Formula, Symmetry, System, Theory, Remark, Result, experiment
Rb3NbO4, I-42m, -, AM05, -, mean electron effective mass 0.59 electron masses, -
IrMn7, Fm-3m, -, r²SCAN, doubtful, volume 15.1 Å³ per atom, -
Mg6Zn4CdSi, Cmmm, -, PBEsol, -, volume 17.9 Å³ per atom, -
MgCd4Zn2Te7, Imm2, +1% uniaxial strain parallel to [100], PBEsol, -, volume 32.3 Å³ per atom, -
tin(IV) fluoride (SnF4), C2/c, -, CHGNet 0.3.0+D3(BJ) (machine-learned potential), -, volume 11.5 Å³ per atom, SnF4 (I4/mmm): volume = 13.01 Å³/atom (diffraction)
In6N4PAs, P3m1, (0001)-plane biaxial strain: +1%, PBEsol, -, theoretical band gap 0.00 eV, -
Heusler TiRu2Ga, Fm-3m, -, SevenNet-0 (machine-learned potential), -, bulk modulus 201 GPa, -
ordered Sc2GeTe0.25Se0.75, R-3m, -, PET-OMat-S (machine-learned potential), -, volume 21.7 Å³ per atom, -
ordered Cu2ZnSi0.5Ge0.5Se2Te2, Amm2, -, MACE-MPA-0 (machine-learned potential), -, lowest optical phonon at the zone centre (negative if imaginary) 40.71 cm⁻¹, -
Cd4Zn2S3Te3, P3m1, -, PBEsol, -, volume 27.3 Å³ per atom, -
chalcopyrite CdSnP2, I-42d, +5.4% shear strain between [110] and [001], r²SCAN, -, theoretical band gap 0.61 eV, unstrained CdSnP2 (I-42d): band gap = 1.17 eV
FeRh2Ga3, P4/mmm, -, PBEsol, -, bulk modulus 211 GPa, -